Simulation summary

Compound & Symmetry & System & Functional & Remark & Result & lab value \\
\hline
CdZn4Te5 & R-3m & - & PET-OMAD-S (machine-learned potential) & - & cell volume per atom 23 Å³/atom & - \\
orthorhombic YSi$_3$ & Cmcm & 2 GPa & DFT (PBEsol) & - & θ$_D$ from elastic constants 516.6 K & - \\
6H-Ta$_2$Ba$_4$O$_9$ & P6$_3$/m & +1.2% axial strain in the [1$\bar{1}$00] direction & r2SCAN meta-GGA & - & average transverse strain -0.444 % & - \\
Ge3As2Sb & C2/m & -1.5% biaxial strain in the (001) plane & HSE06+D3 & - & calculated minimum vertical band gap 0.560 eV; energy difference ΔE with respect to the unstrained lattice 3.815 meV per atom; mean in-plane stress σ$_∥$ (positive = tensile) -1.516 GPa & - \\
Mn3Ga4 & Immm & - & PET-OMat-S (machine-learned potential) & without LO-TO splitting & highest optical phonon frequency at Γ 264 cm^-1 & - \\
monoclinic GaSc$_3$In$_2$N$_6$ & Pm & - & LAK & - & cell volume per atom 12 Å³/atom & - \\
perovskite rubidium calcium hydride & - & +0.8% equibiaxial strain in (001) & HSE03 & doubtful & m$_h$* (harmonic average over directions) 1.863 m₀ & - \\
monoclinic Bi$_2$CuS$_3$F & P2$_1$/m & -1% axial strain in the [010] direction & DFT (PBEsol) & - & lattice constant a 7.309 angstrom; lattice constant b 3.852 angstrom; c 10.11 angstrom; density 7.270 g/cm3; average nearest-neighbor distance ⟨d$_{NN}$⟩ 2.458 angstrom; shortest S nearest-neighbour distance 2.354 angstrom & - \\
orthorhombic Co$_2$W$_2$NbTa$_3$ & Pmm2 & - & MACE-MPA-0 (machine-learned potential) & without LO-TO splitting & highest optical phonon frequency at Γ 177 cm^-1 & - \\
LuNi2 Laves phase & Fd-3m & on the lattice of PuNi2 & MACE-MPA-0 (machine-learned potential) & - & polycrystalline longitudinal elastic wave velocity v$_l$ 4.014 km s⁻¹; shear sound speed (polycrystalline) 2.090 km s⁻¹; θ$_D$ from elastic constants 281.6 K & unstrained LuNi2 (F-43m): Debye temperature = 278 K (polycrystal, calorimetric, Cp/T against T² below 4 K) \\
monoclinic AuAg$_7$ & C2/m & - & DFT (PBEsol) & without LO-TO splitting & highest optical phonon frequency at Γ 176 cm^-1 & - \\
tetragonal SnAgMn$_2$S$_4$ & I$\bar{4}$ & - & DFT-LDA & - & magnetic moment 0.0 Bohr magnetons per atom & - \\
Ge$_2$Bi$_2$S$_5$ & - & 2D form, lattice fixed to that of Ge$_2$Bi$_2$Se$_5$ & HSE06 hybrid DFT & - & calculated bandgap energy 0.8 eV & - \\
triclinic C$_{32}$H$_{16}$B$_2$Co$_2$O$_8$ & P$\bar{1}$ & +2.4% axial strain in the [100] direction & rVV10 & - & cell volume per atom 12 Å³/atom & unstrained C32H16B2Co2O8 (P-1): volume = 11.81 Å³/atom (93 K, diffraction) \\
Cs2MnCl4 & I4/mmm & - & PBEsol+SOC & not the ground state & magnetic moment 0.7 Bohr magnetons per atom & - \\
ilmenite-type zinc tin trioxide & R$\bar{3}$ & -1% axial strain in the [0001] direction & rigid-ion Morse (force field) & - & cell volume per atom 11 Å³/atom & - \\